Simulation summary

Within PBE, a (1 1 0) slab of CuMnAl<sub>2</sub> in P4/mmm, tetragonal (6.0 Å thick film) is found to have a net moment of 0.71 μB/atom. Within HSE06@PBE, nitrogen-site carbon (CN) in AlBN<sub>2</sub> in P-4m2, tetragonal (1 out of 16) is found to have a calculated gap between filled and empty levels of 1.815 eV, a net spin moment of the cell of 1 μB and a largest spin moment on one atom of 0.208 μB. Within PBE, SnSi<sub>2</sub>Ge<sub>3</sub> in Pmn2<sub>1</sub>, orthorhombic (remark: doubtful: the gap is so narrow that the bands may be inverted) is found to have a mean electron mass of 0.02 m_e. Na2NbSbO6 in R3 was studied in r²SCAN (remark: doubtful), where its mean electron mass equals 0.82 m_e. A (0 1 0) slab of Ga<sub>6</sub>WTi in C2/m, monoclinic (9.5 Å thick film) was studied in r²SCAN, where its density of states within about 0.2 eV of the Fermi level equals 0.540 states/eV per atom. Within WC, rhombohedral lanthanum oxide fluoride in R-3m, rhombohedral is found to have an energy of formation of -4.01 eV/atom. Experiment gives it a formation enthalpy of -1211 kJ/mol (powder, 298 K, oxide melt drop solution calorimetry). GaAl<sub>2</sub>InZn<sub>2</sub>O<sub>8</sub> in Cm, monoclinic was studied in PBE, where its mean electron mass equals 0.25 m_e. A sheet of β-InSe in P63/mmc (1 layer) was studied in PBE+D3(BJ), where its calculated band gap equals 1.68 eV. In the lab, bulk InSe (P63/mmc) shows a band gap of 1.34 eV (single crystal, 17 K, optical absorption edge). Ge<sub>5</sub>C<sub>3</sub> in P-43m, cubic was studied in PBE, where its volume equals 14.9 Å³/atom. Within PBEsol, tin-site phosphorus (PSn) (next to 1 Si and 3 Sn) in Sn<sub>2</sub>Si<sub>3</sub> in C2/m, monoclinic (1 out of 12) is found to have a substitution energy of -0.40 eV. WZrN<sub>2</sub> in P-6m2, hexagonal was studied in LAK, where its density of states within about 0.4 eV of the Fermi level equals 0.367 states/eV per atom. A (0 0 1) slab of pyrite-type platinum dibismuthide (6.7 Å thick film) was studied in rev-vdW-DF2 (remark: doubtful), where its density of states within about 0.2 eV of the Fermi level equals 0.317 states/eV per atom. hcp cobalt metal in P6<sub>3</sub>/mmc, hexagonal was studied in LDA, where its density of states within about 0.2 eV of the Fermi level equals 0.889 states/eV per atom, its spin polarisation near the Fermi level equals -66.16 % and its largest spin moment on one atom equals 1.654 μB. In experiments on it, the ordered moment is 1.71 μB (powder, for Co). A (1 0 0) slab of WNbO<sub>4</sub> in Cmmm, orthorhombic (14.0 Å thick film) was studied in PBEsol, where its density of states within about 0.2 eV of the Fermi level equals 0.514 states/eV per atom. thenardite (Na2SO4) in Fddd was studied in MACE-MPA-0 (machine-learned potential), where its volume equals 13.3 Å³/atom. In experiments on it, the volume is 12.67 Å³/atom (diffraction). A sheet of NiTiCl6 in R3 (1 layer) was studied in PBE+D3(BJ), where its net moment equals 0.25 μB/atom.